DFT results

compound, space group, case, lab value, theory, remark, result
NbAl2, Pmmn, -, -, r2SCAN meta-GGA, -, "density of states within about 0.2 eV of the Fermi level 0.545 states/eV per atom; Drude plasma energy (mean over directions) 5.746 eV; resistivity times mean free path, ρλ (mean over directions) 9.899 10⁻¹⁶ Ω m²"
Lu₂CrO₆, #121, +4.5% shear strain between [110] and [001], -, r2SCAN meta-GGA, -, mean distance to the nearest neighbour 1.893 Å; shortest distance from Lu to its first shell of neighbours 2.212 Å; longest distance from Lu to its first shell of neighbours 2.269 Å
ScSeF, Cmcm, -, -, PET-MAD-S 1.6 (machine-learned potential), -, formation energy -3.0 eV per atom
D022 tantalum trialuminide, #139, +2% biaxial strain in the (001) plane, "unstrained TaAl3 (I4/mmm): volume = 15.75 Å³/atom (293 K, diffraction)", BEEF-vdW, -, volume 16 Å³ per atom
Tl₄SbBi₃, #215, -, -, HSE12s, -, theoretical band gap 0.0 eV
Ga2Al2P3Sb, R3m, on the lattice of Ga2Al2P3As, -, r2SCAN meta-GGA, -, mean distance to the nearest neighbour 2.347 Å; mean distance from the Sb site to its 4 nearest neighbours 2.519 Å
Sc2Cd, P63/mmc, -, -, r2SCAN-L, -, formation energy -0.2 eV per atom
Sn2Si3, Imm2, at 1.5 GPa, -, DFT (PBEsol), -, lowest optical phonon at the zone centre (negative if imaginary) 34.40 cm⁻¹
Mg₄Rh₃Ir, #166, -, -, DFT-LDA, -, formation energy -0.4 eV per atom
Ni2CuGa, P4/mmm, on the lattice of Pt2CuGa, -, r2SCAN meta-GGA, -, mean distance to the nearest neighbour 2.661 Å; mean distance from the Ni site to its 12 nearest neighbours 2.709 Å
Na2ThAs2, P-3m1, +1.2% biaxial strain in the (11-20) plane, -, HSE06 hybrid DFT, -, lowest optical phonon at the zone centre (negative if imaginary) 95.34 cm⁻¹
CdHe2HfF6, Fm-3m, -, -, WC, -, theoretical band gap 6.3 eV
Ni3Cu2Ge, Cmmm, -, -, r2SCAN meta-GGA, -, density of states within about 0.2 eV of the Fermi level 0.393 states/eV per atom; shear modulus (Hill average) 74.32 GPa; Young's modulus (Hill average) 197.6 GPa; Poisson's ratio (Hill average) 0.329; longitudinal speed of sound in a polycrystal 5.606 km/s; transverse speed of sound in a polycrystal 2.829 km/s
InGaAsP, #115, +1.5% uniaxial strain along [001], -, HSE06 hybrid DFT, -, lowest optical phonon at the zone centre (negative if imaginary) 54.39 cm⁻¹
4H hexagonal silver, -, -, -, PET-OMAD-S (machine-learned potential), without LO-TO splitting, highest zone-center phonon frequency 176 cm⁻¹
Na₂ScO₆Cl, #148, -, -, optB88-vdW, -, formation energy -1.3 eV per atom